* BeMn3Se4 [R3m]: DFT (PBEsol) (remark: not the ground state) net moment 1.81 μB/atom
* SrCaHg2Sn2 [P3m1]: PET-OMAD-S (machine-learned potential) volume 26.6 Å³/atom
* In4Bi2SbSe [I-42m]: DFT (r2SCAN) energy of formation -0.18 eV/atom
* GaAl5P6 [P-4m2]: r2SCAN-L volume 20.3 Å³/atom
* Co5Al4Ge [P4/mmm], [001] axis strained uniaxially by +0.5%: r2SCAN+rVV10 density of states within about 0.2 eV of the Fermi level 0.352 states/eV per atom, spin polarisation near the Fermi level 54.20 %, largest spin moment on one atom 0.781 μB
* AcF2I [P-3m1], [1-100] axis strained uniaxially by -2.4%: r2SCAN+D3(BJ) mean transverse strain 0.706 %
* ordered In0.5Al0.5BN2 [Pm]: M05 calculated smallest direct gap 4.405 eV
* NaBaYWO6 [F-43m]: BLYP (remark: doubtful: it includes the strain energy of another functional's geometry) energy of formation -2.80 eV/atom
* ZrAg5Sb [P4/mmm]: PET-MAD-S 1.6 (machine-learned potential) energy of formation 0.18 eV/atom
* Fe4Pt5 [I4/mmm]: EAM (force field) lowest optical phonon at the zone centre (negative if imaginary) 61.57 cm⁻¹
* ε-Ti2N, [110] axis strained uniaxially by -1.5%: DFT (r2SCAN) mean transverse strain 0.297 %
* HfMnAu4 [C2/m], +4.5% shear, axes [010] and [100]: PET-OMat-S (machine-learned potential) (remark: without LO-TO splitting) top optical phonon 185 cm-1
* Al6As5N [P31m]: r2SCAN+rVV10 energy of formation -0.68 eV/atom
* Ni6BiSb [Cmmm]: DFT (r2SCAN) mean distance from Bi to its 12 nearest neighbours 2.660 Å
* InAlGaP2Sb [Cm]: PET-OMat-S (machine-learned potential) shear modulus (Hill average) 30.10 GPa, Young's modulus (Hill average) 76.52 GPa, highest zone-centre vibration of the computed cell 400.0 cm⁻¹, energy of mixing from InGa2P2Sb and InAl2P2Sb in the Cm structure 8.339 meV/atom, Poisson's ratio (Hill average) 0.271, Vickers hardness (empirical estimate) 4.545 GPa
* Ga2AlNP2 [Imm2]: AK13 hole mass (harmonic mean over directions) 0.365 m_e
* PtO2F [C2221]: TM (remark: doubtful: it includes the strain energy of another functional's geometry) energy of formation -0.32 eV/atom
* Sr2LaTaO6 [C2/m], on the lattice of Ba2LaTaO6: HSE06+BSE (remark: doubtful) binding energy of the lowest direct exciton 0.745 eV, energy of the lowest bright exciton 4.754 eV, refractive index at 589 nm with excitons 2.136
* AuCuF6 [R-3]: PET-MAD-S 1.6 (machine-learned potential) shear modulus (Hill average) 18.33 GPa, Young's modulus (Hill average) 44.43 GPa, elastic constant C11 43.24 GPa, elastic constant C12 -0.34 GPa, elastic constant C13 31.14 GPa, elastic constant C33 80.46 GPa
* La3N2 [R-3m], lattice fixed to that of Y3N2: r2SCAN+D3(BJ) (remark: without LO-TO splitting) top optical phonon 457 cm-1
* TiB3N4 [Pm]: GFN1-xTB (tight binding) bulk modulus 238 GPa
* zinc-blende GaN [F-43m], +3% uniaxial strain along [111]: GFN1-xTB (tight binding) volume 13.1 Å³/atom; vs measured: unstrained GaN (P63mc): volume 11.52 Å³/atom (diffraction)
* Y2C3N6 [C2/m], (001)-plane biaxial strain: +1.2%: DFT (PBEsol) calculated smallest direct gap 2.577 eV
* ordered CdS0.5Se0.5 [R3m]: optPBE-vdW calculated band gap 0.54 eV